Calculated properties

formula  space group  system  theory  V/N [Å3/atom]  lab value
MnRbGeO4  Pna21  -  PBE+U  16.4  -
CuScO3  Pbcm  -  r2SCAN meta-GGA  10.7  -
Ru3WHf2Si3  Amm2  -  DFT (PBEsol)  14.8  -
ordered Mg0.6Cd0.2Hg0.2Se0.2Te0.8  Cm  -  r2SCAN meta-GGA  33.0  -
InZnPt2Mg2  P-4m2  -  DFT-LDA  19.1  -
Pb4H6Cl10Si4  P-1  at 4.5 GPa  rVV10  19.8  -
HgCaPH  P63mc  -  DFT (PBEsol)  18.4  -
Fe3Ta2Zr  P4/mmm  +2.4% biaxial strain in the (001) plane  EAM (force field)  14.6  -
In3Ni2  P-3m1  -  r2SCAN meta-GGA  17.6  volume 17.65 Å³/atom (diffraction)
Sc3TeS2  P-3m1  -0.75% biaxial strain in the (0001) plane  r2SCAN+D3(BJ)  22.1  -
GaMn3Ni2O8  P2/c  -  PBE+U  11.1  -
CuPt-ordered InAs0.5Sb0.5  R3m  -  r2SCAN+D3(BJ)  31.3  -
TiTl2FCl4  P4/mmm  -  HSE06 hybrid DFT  28.5  -
SbSe2  P-3m1  -  r2SCAN+D3(BJ)  26.4  -
La6GeTe3S2  C2/m  -  DFT (PBEsol)  29.3  -
MgHgZnS3  P3m1  -  DFT (PBEsol)  22.3  -
Sc2PdSi2  C2/m  -1.2% uniaxial strain along [001]  PET-OMAD-S (machine-learned potential)  16.8  -
Mn2HfSr3O9  P-3m1  -  HSE06 hybrid DFT  11.7  -
inverse Heusler CoFe2Si  -  +2% biaxial strain in the (001) plane  PET-OMat-S (machine-learned potential)  11.2  -
PbHfSr2Se6  P4mm  -  DFT (PBEsol)  29.9  -
In2CaSb  P4/mmm  at 3 GPa  HISS  25.4  -
Cs2CuMnI5Cl  Fmm2  spins parallel  DFT (PBEsol)  35.7  -
Zn4HgMgTe6  P3m1  -  DFT-LDA  29.6  -
Cs2NaYbI6  Fm-3m  -  HSE06 hybrid DFT  45.9  -